At the hybrid DFT (HSE06) level, ZrSnS4 (P2/m) shows a theoretical smallest direct gap of 1.296 eV.
According to PBE+D3, a two-dimensional structure of ordered InSe$_{0.5}$S$_{0.5}$ (R3m) (number of layers: 4) (remark: doubtful) has an electron affinity of 5.38 eV.
At the DFT (PBEsol) level, a substitutional Te impurity at the As site (TeAs) (next to 2 Ga and 2 In) in ordered In$_{0.25}$Ga$_{0.75}$P$_{0.25}$As$_{0.75}$ (Pm) (1/12 substitution) shows a lattice constant a of 5.741 Å, a lattice constant b of 4.067 Å, a lattice constant c of 8.157 Å, a mean distance from the doped site to its 4 nearest neighbours of 2.764 Å and a change in volume per atom of 2.359 %.
At the rev-vdW-DF2 level, a neutral Pt antisite on the Se site (PtSe) (next to 2 Pd and 1 Se) in Pd1 Pt1 S2 Se2 (P$\bar{1}$) (24-site supercell, all Δμ = 0 relative to the elemental phases) shows a formation energy of 1.49 eV.
At the r2SCAN+rVV10 level, a sheet of TiSnSe4 (C2/m) (3 layers) shows a density of states within about 0.2 eV of the Fermi level of 0.214 states/eV per atom.
At the PBEsol+D3 level, ordered SnS$_{1.5}$Te$_{0.5}$ (P3m1) shows a density of states within about 0.4 eV of the Fermi level of 0.230 states/eV per atom.
At the DFT (PBE) level, a neutral Co vacancy (next to 6 Co, 1 Ge and 6 Si) in Co4GeSi3 (R3) (32-atom cell, from the pure elements) (remark: doubtful: it includes the strain energy of another functional's geometry) shows a formation energy of 1.18 eV.
According to CHGNet 0.3.0 (machine-learned potential), ordered Sn$_{0.125}$Ge$_{0.875}$ (P$\bar{4}$3m) has a shear modulus (Hill average) of 3.95 GPa, a Young's modulus (Hill average) of 11.52 GPa, an energy of mixing from Sn and Ge in the Fd-3m structure of 6.709 meV/atom, a Poisson's ratio (Hill average) of 0.459, a Vickers hardness (empirical estimate) of 0.596 GPa and a longitudinal speed of sound in a polycrystal of 3.186 km/s.
According to DFT (PBEsol), the (11$\bar{2}$0) surface of ordered Ta$_{0.5}$Nb$_{0.5}$C (P$\bar{6}$m2) (3.7 Å thick) has a surface energy of 2.36 J/m².
At the DFT (PBE) level, the (100) surface of Fe1 Ni1 Si2 (P2$_{1}$) (4.5 Å thick) (remark: doubtful) shows an ionization potential of 4.86 eV.
At the DFT (PBEsol) level, Cu substituting for Ni in Co3NiSi8 (Pm-3m) (1 in 4) (remark: doubtful) shows a density of states within about 0.4 eV of the Fermi level of 0.276 states/eV per atom.
At the DFT (LDA) level, the (111) surface of fcc copper (8.4 Å thick) shows a density of states within about 0.2 eV of the Fermi level of 0.345 states/eV per atom.
According to SevenNet-0 (machine-learned potential), Cu2 O3 Sr1 (Pmmn) has a volume of 13.6 Å³ per atom.
According to SevenNet-0 (machine-learned potential), Cu1 Ni1 (P$\bar{6}$m2) has a formation energy of 0.02 eV per atom.
At the DFT (PBE) level, the (101) surface of CuAl2-type iron digermanide (5.6 Å thick) (remark: not the ground state) shows a density of states within about 0.2 eV of the Fermi level of 0.666 states/eV per atom, a spin polarisation near the Fermi level of -29.45 % and a largest spin moment on one atom of 1.759 μB.
At the MACE-MPA-0 (machine-learned potential) level, Cd1 Mg3 O6 Zn2 (P3m1) shows a formation energy of -2.07 eV per atom.
According to revTPSS, a neutral Ge-on-Si antisite in GeSiN2O (Cm) (30-atom cell, from the pure elements) (remark: doubtful: it includes the strain energy of another functional's geometry) has a formation energy of 3.20 eV.
According to GFN1-xTB (tight binding), ordered Sn$_{0.2}$Si$_{0.8}$C (Cm) has a volume of 11.7 Å³ per atom.
According to DFT (PBE), a neutral Li antisite on the Pt site (LiPt) in Li2 Pt1 Sb1 (F$\bar{4}$3m) (32-site supercell, all Δμ = 0 relative to the elemental phases) has a formation energy of 0.60 eV.
According to DFT (LDA), a substitutional P impurity at the N site (PN) (next to 2 Nb and 4 Ta) in ordered Ta$_{0.5}$Nb$_{0.5}$N (Pmm2) (1/16 substitution) has a lattice constant a of 2.878 Å, a lattice constant b of 2.947 Å, a lattice constant c of 5.105 Å, a mean distance from the doped site to its 6 nearest neighbours of 2.333 Å and a change in volume per atom of 3.037 %.
According to r2SCAN+rVV10, a substitutional F impurity at the O site (FO) (5-fold site) in ordered Rb$_{0.5}$Na$_{0.5}$HO (Pm) ((001) biaxial strain ε$_{∥}$ = +1% (ordered-cell indexing), 25% F) has a theoretical widest gap near the Fermi level of 1.783 eV and a theoretical gap between filled and empty levels of 0.000 eV.
At the DFT (PBEsol) level, the (110) surface of ordered Hf$_{0.5}$Zr$_{0.5}$O$_{2}$ (I4$_{1}$/a) (3.6 Å thick) shows an ionization potential of 6.14 eV.
At the r2SCAN+D3(BJ) level, ordered InP$_{0.6}$Sb$_{0.4}$ (Imm2) shows a theoretical band gap of 0.00 eV.
According to r2SCAN+D3(BJ), a two-dimensional structure of ordered Hf$_{0.6}$Zr$_{0.4}$S$_{2}$ (C2/m) (1 layer thick) has a formation energy of -1.80 eV per atom.
According to DFT (r2SCAN), the (11$\bar{2}$0) surface of Al2 C1 S1 (R3m) (6.9 Å thick) has a theoretical band gap of 1.40 eV.
At the DFT (PBE) level, C6 Hf3 Si1 Ti2 (P31m) shows a theoretical band gap of 0.00 eV.
According to DFT (PBE), a (001) film of PtNi2 (about 12 Å thick ({110} on the underlying cubic axes), with Pd for the outermost Ni) has a density of states within about 0.2 eV of the Fermi level of 1.528 states/eV per atom, a spin polarisation near the Fermi level of -46.97 % and a largest spin moment on one atom of 0.736 μB.
According to DFT (PBE), the (010) surface of TaNbCN (Cm) (6.0 Å film) has a surface energy of 2.75 J/m².
According to DFT (r2SCAN), the (100) surface of ordered MoAs$_{0.5}$P$_{0.5}$ (Pmn2$_{1}$) (9.8 Å thick) has a work function of 4.39 eV.
At the DFT (r2SCAN) level, the (010) surface of yttrium hafnate (Y$_{2}$Hf$_{2}$O$_{7}$) (C2/m) (4.7 Å thick) shows a surface energy of 1.43 J/m².
At the DFT (LDA) level, the (001) surface of pyrite palladium diselenide (9.4 Å thick) shows a work function of 5.02 eV. In experiments on PdSe2 (puckered pentagonal layered, Pbca), the work function is 4.88 eV (film, 20 layers, Kelvin probe force microscopy).
According to PBE+D3(BJ), As4 Si3 (P$\bar{4}$3m) has a volume of 21.1 Å³ per atom.